First-principles data

According to HSE06, CsRbSnI$_{6}$ in F$\bar{4}$3m, #216 has a calculated lowest direct bandgap of 0.665 eV.

At the PBE+D3(BJ) level, ordered In$_{0.5}$Ga$_{0.5}$P$_{0.5}$Sb$_{0.5}$ in P3m1, #156 (-1.2% biaxial strain in the (0001) plane) (remark: doubtful: the gap is so narrow that the bands may be crossed or inverted) shows a calculated lowest direct bandgap of 0.025 eV.

According to HSE03, ordered Zr$_{0.5}$Ti$_{0.5}$O$_{2}$ in P4/nbm, #125 has a calculated lowest direct bandgap of 4.371 eV. Experimentally, Zr0.5Ti0.5O2 (alloy, Pbcn) has a band gap of 3.65 eV (diffuse reflectance at room temperature).

At the HSE06 level, a freestanding sheet of GaAlO$_{3}$ shows a calculated lowest direct bandgap of 3.805 eV.

At the PBE level, YSc$_{3}$AlInN$_{6}$ in Pmm2, #25 shows a calculated lowest direct bandgap of 0.776 eV.

According to PBE, Sr$_{3}$HfTi$_{2}$O$_{9}$ in P4/mmm, #123 has a calculated lowest direct bandgap of 2.135 eV.

At the HSEsol level, TiO$_{2}$ (titanium(IV) oxide) in P4$_{2}$/nmc, #137 (on the lattice of HfO2) shows a calculated lowest direct bandgap of 3.535 eV. Experimentally, unstrained TiO2 (anatase, I41/amd) has a smallest direct gap of 3.98 eV (experiment quoted from earlier work).

At the HSE06@PBE level, ZrS$_{2}$ (zirconium disulphide) in P2$_{1}$/c, #14 shows a calculated lowest direct bandgap of 1.920 eV.